Simulation summary

| formula | symmetry | system | method | result | observed |
|---|---|---|---|---|---|
| Zr5Sc | P-62m, #189 | - | PBEsol | elastic stiffness constant C33 165.5 GPa; elastic stiffness constant C44 36.88 GPa; polycrystalline Poisson's ratio ν (Hill average) 0.293; polycrystalline longitudinal sound velocity 4.946 km s⁻¹; polycrystalline transverse sound velocity 2.675 km s⁻¹; Debye temperature from elastic constants 314.8 K | - |
| AlW2 | I4/mcm, #140 | - | r2SCAN | elastic stiffness constant C33 419.0 GPa; elastic stiffness constant C44 127.3 GPa; polycrystalline Poisson's ratio ν (Hill average) 0.292; polycrystalline longitudinal sound velocity 5.331 km s⁻¹; polycrystalline transverse sound velocity 2.889 km s⁻¹; Debye temperature from elastic constants 386.9 K | - |
| Zr2Sn | I4/mcm | - | HSE06 | elastic stiffness constant C33 229.3 GPa; elastic stiffness constant C44 90.31 GPa; polycrystalline Poisson's ratio ν (Hill average) 0.234; polycrystalline longitudinal sound velocity 5.365 km s⁻¹; polycrystalline transverse sound velocity 3.163 km s⁻¹; Debye temperature from elastic constants 368.6 K | - |
| BaPBiO6 | P312 | - | HSE06 | elastic stiffness constant C33 130.8 GPa; elastic stiffness constant C44 35.02 GPa; polycrystalline Poisson's ratio ν (Hill average) 0.315; polycrystalline longitudinal sound velocity 5.260 km s⁻¹; polycrystalline transverse sound velocity 2.736 km s⁻¹; Debye temperature from elastic constants 374.1 K | - |
| GaIr2Ca2Si | P4mm, #99 | - | PBEsol | elastic stiffness constant C33 88.44 GPa; elastic stiffness constant C44 38.06 GPa; ħω_p (directional average) 3.111 eV; bare in-plane plasma frequency ωp,ab 3.237 eV; intraband plasma energy for polarisation parallel to the c axis 2.842 eV; direction-averaged ρλ 20.54 10⁻¹⁶ Ω m² | - |
| tellurium (Te) | P3121, #152 | at 2 GPa | r2SCAN | elastic stiffness constant C33 86.72 GPa; elastic stiffness constant C44 41.12 GPa; polycrystalline Poisson's ratio ν (Hill average) 0.248; polycrystalline longitudinal sound velocity 3.083 km s⁻¹; polycrystalline transverse sound velocity 1.785 km s⁻¹; Debye temperature from elastic constants 184.3 K | Te (P3121): C44 = 30.9 GPa (at room temperature, on a single crystal); Te (P3221) at ambient pressure: transverse speed of sound = 1.41 km/s (polycrystal, 98% dense, ultrasonic pulse-echo); Te (hexagonal, P3121) at ambient pressure: Poisson's ratio = 0.33, longitudinal speed of sound = 2610 m/s (293 K); Te (trigonal, P3121) at ambient pressure: C33 = 70.8 GPa (single crystal, 298 K), Debye temperature = 153 K |
| GaPtCa2N | P4/mmm, #123 | - | HSE06 | elastic stiffness constant C33 183.6 GPa; elastic stiffness constant C44 47.26 GPa; polycrystalline Poisson's ratio ν (Hill average) 0.304; polycrystalline longitudinal sound velocity 4.396 km s⁻¹; polycrystalline transverse sound velocity 2.334 km s⁻¹; Debye temperature from elastic constants 290.7 K | - |
| La2Rh3Au | R-3m | - | PBEsol | elastic stiffness constant C33 230.6 GPa; elastic stiffness constant C44 40.77 GPa; ħω_p (directional average) 3.650 eV; bare in-plane plasma frequency ωp,ab 3.671 eV; intraband plasma energy for polarisation parallel to the c axis 3.607 eV; direction-averaged ρλ 14.93 10⁻¹⁶ Ω m² | - |
| GaCuHf | P-6m2, #187 | - | PBEsol | elastic stiffness constant C33 196.1 GPa; elastic stiffness constant C44 104.2 GPa; maximum phonon frequency at Γ (simulation cell) 258.9 cm⁻¹; polycrystalline Poisson's ratio ν (Hill average) 0.249; polycrystalline longitudinal sound velocity 4.822 km s⁻¹; polycrystalline transverse sound velocity 2.789 km s⁻¹ | - |
| BiTl3S4 | I4/mmm, #139 | - | LDA | elastic stiffness constant C33 81.65 GPa; elastic stiffness constant C44 13.27 GPa; polycrystalline Poisson's ratio ν (Hill average) 0.359; polycrystalline longitudinal sound velocity 3.196 km s⁻¹; polycrystalline transverse sound velocity 1.499 km s⁻¹; Debye temperature from elastic constants 174.2 K | - |
| ZrScN | P-6m2, #187 | - | HSE06 | elastic stiffness constant C33 238.7 GPa; elastic stiffness constant C44 41.17 GPa; polycrystalline Poisson's ratio ν (Hill average) 0.255; polycrystalline longitudinal sound velocity 6.614 km s⁻¹; polycrystalline transverse sound velocity 3.791 km s⁻¹; Debye temperature from elastic constants 499.7 K | - |
| WTiTa2C3 | R3m, #160 | - | PBEsol | elastic stiffness constant C33 476.2 GPa; elastic stiffness constant C44 108.0 GPa; polycrystalline Poisson's ratio ν (Hill average) 0.304; polycrystalline longitudinal sound velocity 6.008 km s⁻¹; polycrystalline transverse sound velocity 3.190 km s⁻¹; Debye temperature from elastic constants 469.8 K | - |